Calculated properties

DFT (PBEsol) run on corundum-type Ga2O3 finished: volume = 9.7 Å3/atom [lab value: Ga2O3 (C2/m): volume = 10.44 Å³/atom (273 K, diffraction)]
PET-MAD-S 1.6+D3(BJ) (machine-learned potential) run on MgZnO2 (P-4m2), +2.4% biaxial strain in the (100) plane (remark: without LO-TO splitting) finished: maximum zone-center phonon frequency (no LO-TO splitting) = 534 cm-1
DFT (PBEsol) run on Eu2GaAl3 (R-3m) finished: net magnetic moment μ = 2.32 Bohr magnetons per atom
MACE-MPA-0 (machine-learned potential) run on Ta2Co3Ag (R-3m) finished: compression modulus = 207 GPa
PET-OMat-S (machine-learned potential) run on Ga5P4As (R3m) finished: C44 = 42.43 GPa, Poisson's ratio (Voigt–Reuss–Hill average) = 0.231, Vickers hardness (empirical model) = 7.149 GPa, polycrystalline longitudinal sound velocity = 5.647 km/s, transverse elastic wave velocity in the polycrystal = 3.341 km/s, Debye temperature (elastic) = 396.7 K
SevenNet-0 (machine-learned potential) run on Al4PAs3 (P3m1) finished: Hill shear modulus = 34.84 GPa, E_VRH = 90.27 GPa, C11 = 122.6 GPa, C12 = 54.12 GPa, C13 = 44.17 GPa, C33 = 132.3 GPa
DFT (PBE) run on SnGeO2 (Cmc21) finished: calculated smallest direct gap = 2.107 eV
DFT (PBE) run on HfTiNbN3 (I4mm), +3% (110) biaxial strain finished: N(E) within ~0.2 eV of EF = 0.359 states/eV per atom, energy relative to the unstrained structure = 33.01 meV/atom, mean in-plane stress (negative in compression) = 14.96 GPa
DFT (PBE) run on Sr2ZrSnO6 (P4/mmm), at 6 GPa finished: volume = 13.7 Å3/atom
PET-MAD-S 1.6+D3(BJ) (machine-learned potential) run on BiScSeTe2 (R3m) finished: frequency of the lowest Γ-point optical mode (negative values denote imaginary frequencies) = 37.26 cm-1
r2SCAN meta-GGA run on Cu finished: volume = 11.4 Å3/atom [lab value: volume = 11.79 Å³/atom (293 K, diffraction)]
DFT (PBEsol) run on ZnPb4Se5 (I-4m2) finished: cell length a = 4.432 Å, lattice parameter c = 35.25 Å, ρ_calc = 6.183 g/cc, average nearest-neighbour interatomic distance = 2.798 Å